Computed values

| Crystal | Space group | System | Theory | Remark | Result | lab value |
|---|---|---|---|---|---|---|
| cubic RbAgF3 | Pm-3m | relaxed from Pm-3m | PBE | - | mean density of states in a window of roughly ±0.4 eV centred on EF 0.301 states/eV per atom; Voigt–Reuss–Hill shear modulus 20.36 GPa; isotropic Young's modulus in the Voigt–Reuss–Hill (VRH) scheme 54.50 GPa; elastic tensor component C11 94.43 GPa; elastic tensor component C12 36.98 GPa; elastic tensor component C44 16.13 GPa | - |
| tetragonal AlHf2NbO8 | I-4 | - | HSE06@PBE | - | calculated E_gap 5.01 eV | - |
| Li6HgCl8 | Fm-3m | - | PBE | - | formation energy from the elements -1.57 eV/atom | - |
| orthorhombic WMo2Si6 | C222 | -0.8% uniaxial deformation along [001] | r²SCAN | - | average volume per atom 13.3 A^3/atom | - |
| monoclinic TiPtTe4 | P2/m | - | PBE+D3(BJ) | - | average volume per atom 25.4 A^3/atom | - |
| SiGe | Pmm2 | +3% biaxial strain in the (001) plane, other dimensions held | GFN1-xTB (tight binding) | doubtful: the gap is so narrow that the bands may be inverted | orientationally averaged effective hole mass (harmonic average) 0.154 m_0 | - |
| Cs2LiLuCl6 | Fm-3m | - | PBEsol | without LO-TO splitting | highest-frequency Γ mode without LO–TO splitting 286 cm^-1 | - |
| hexagonal zinc telluride (ZnTe) | P6422 | - | LDA | - | minimum optical phonon frequency ω_min at the Γ point (imaginary modes negative) 37.09 cm^-1 | - |
| monoclinic Sn2Ge2SSe3 | Pm | - | LDA | - | average volume per atom 23.1 A^3/atom | - |
| monoclinic CuTe2I | P21/c | sheared by +4.5% between the [001] and [010] axes | HSE06 | - | calculated lowest direct band-gap energy E_dir 1.603 eV | unstrained CuTe2I (P21/c): optical gap 1.2 eV (single crystal, 298 K, spectral reflectance) |
| Al2TeSe | - | sheet, on the lattice of Ga2TeSe | CHGNet 0.3.0+D3(BJ) (machine-learned potential) | without LO-TO splitting | highest-frequency Γ mode without LO–TO splitting 398 cm^-1 | - |
| rhombohedral lithium hydroxide (LiOH) | R3m | -4.5% uniaxial deformation along [0001] | r²SCAN | - | average volume per atom 7.4 A^3/atom | unstrained LiOH (P4/nmm): volume 9.08 Å³/atom (diffraction) |